Computed values

NaCl-type YbP by OFR2 → unit cell dimension a 5.555 angstrom; vs expt.: a = 5.542 Å (rock salt (NaCl type), single crystal, 300 K, X-ray diffraction)
Ba5In4Te4S7 (space group Imm2) by PBE+D3 → unit cell dimension a 4.377 angstrom, cell length b 38.909 angstrom, lattice parameter c 7.320 angstrom; vs expt.: a = 4.376, b = 39.11, c = 7.345 Å (293 K, diffraction, on the paper's own axes)
TlBiTe2 (space group R-3m) by RPBE → unit cell dimension a 4.644 angstrom, lattice parameter c 24.647 angstrom; vs expt.: a = 4.526, c = 23.12 Å (X-ray diffraction)
α-V$_{2}$O$_{5}$ by HSE06 hybrid DFT → unit cell dimension a 3.547 angstrom, cell length b 11.306 angstrom, lattice parameter c 4.824 angstrom; vs expt.: a = 3.571, b = 11.544, c = 4.383 Å (diffraction, on the paper's own axes)
A15 Nb3Pb (space group Pm-3n) by MS2 → unit cell dimension a 5.322 angstrom; vs expt.: a = 5.27 Å (Cr3Si type)
cotunnite (PbCl2) (space group Pnma) by rVV10 → unit cell dimension a 7.642 angstrom, cell length b 4.565 angstrom, lattice parameter c 9.163 angstrom; vs expt.: a = 7.605 Å (compiled crystal data, on the paper's own axes)
EuMg2Sb2 (space group No. 164) by HSE06 hybrid DFT → unit cell dimension a 4.709 angstrom, lattice parameter c 7.781 angstrom; vs expt.: a = 4.653, c = 7.667 Å (trigonal CaAl2Si2-type, single crystal, 6.6 K, single-crystal neutron diffraction)
NaCl-type ThN by B3LYP → unit cell dimension a 5.205 angstrom; vs expt.: a = 5.159 Å (fcc)
ScNdO$_{3}$ (space group Pnma, no. 62) by vdW-DF3-opt2 → unit cell dimension a 5.795 angstrom, cell length b 7.999 angstrom, lattice parameter c 5.568 angstrom; vs expt.: a = 5.777, b = 8.005, c = 5.577 Å (diffraction, on the paper's own axes)
Cr$_{2}$HgS$_{4}$ (space group Fd$\bar{3}$m, no. 227) by r2SCAN+rVV10 → unit cell dimension a 10.253 angstrom; vs expt.: a = 10.206 Å (spinel)
MnWO4 (space group P2/c) by revTPSS → unit cell dimension a 4.765 angstrom, cell length b 5.736 angstrom, lattice parameter c 4.990 angstrom, interaxial angle β 91.15 deg; vs expt.: a = 4.83, b = 5.76, c = 4.994 Å (X-ray diffraction, on the paper's own axes)
SrZrO3 (space group Pnma) by RPBE → unit cell dimension a 5.926 angstrom, cell length b 8.328 angstrom, lattice parameter c 5.874 angstrom; vs expt.: a = 4.101 Å (perovskite, on the paper's own axes)
γ-Ni$_{31}$Si$_{12}$ by DFT-LDA → unit cell dimension a 6.528 angstrom, lattice parameter c 12.002 angstrom; vs expt.: a = 6.671 Å (trigonal P321, diffraction)
chalcopyrite GaCuS$_{2}$ by rev-vdW-DF2 → unit cell dimension a 5.345 angstrom, lattice parameter c 10.581 angstrom; vs expt.: a = 5.34, c = 10.47 Å (experimental value quoted from Hahn et al.)
tetragonal RhTi by r2SCAN+D3 → unit cell dimension a 2.929 angstrom, lattice parameter c 3.376 angstrom; vs expt.: a = 4.173 Å (CuAu type)
Ba4B11O20F (space group Cmc21) by vdW-DF2 → unit cell dimension a 19.157 angstrom, cell length b 10.923 angstrom, lattice parameter c 8.787 angstrom; vs expt.: a = 18.811, b = 10.715, c = 8.603 Å (296 K, diffraction, on the paper's own axes)
layered LiVO2 (space group R-3m) by B3LYP → unit cell dimension a 2.945 angstrom, lattice parameter c 14.624 angstrom; vs expt.: a = 2.841, c = 14.75 Å (layered)
corundum (Al$_{2}$O$_{3}$) by revPBE → unit cell dimension a 4.834 angstrom, lattice parameter c 13.201 angstrom; vs expt.: a = 4.758, c = 12.991 Å (sapphire, 298 K)
hcp Cd by HSE06+D3 → unit cell dimension a 2.960 angstrom, lattice parameter c 5.390 angstrom; vs expt.: a = 2.979, c = 5.616 Å (hcp, polycrystal, 298 K, powder x-ray diffraction)
Au$_{2}$Zr (space group I4/mmm, no. 139) by vdW-DF-cx → unit cell dimension a 3.546 angstrom, lattice parameter c 8.759 angstrom; vs expt.: a = 3.544, c = 8.732 Å (MoSi2 type)
AlTa$_{4}$C$_{3}$ MAX phase by r2SCAN+D3 → unit cell dimension a 3.078 angstrom, lattice parameter c 24.522 angstrom; vs expt.: a = 3.112, c = 24.111 Å (293 K, diffraction)
hcp Er by r2SCAN+D3 → unit cell dimension a 3.531 angstrom, lattice parameter c 5.649 angstrom; vs expt.: a = 3.54, c = 5.6 Å (hcp (A3))
PrB$_{6}$ (space group Pm$\bar{3}$m, no. 221) by r2SCAN meta-GGA → unit cell dimension a 4.140 angstrom; vs expt.: a = 4.135 Å (CaB6 type, single crystal, X-ray diffraction)
Fe2GeO4 (space group Fd-3m) by vdW-DF-cx → unit cell dimension a 8.363 angstrom; vs expt.: a = 8.411 Å (spinel)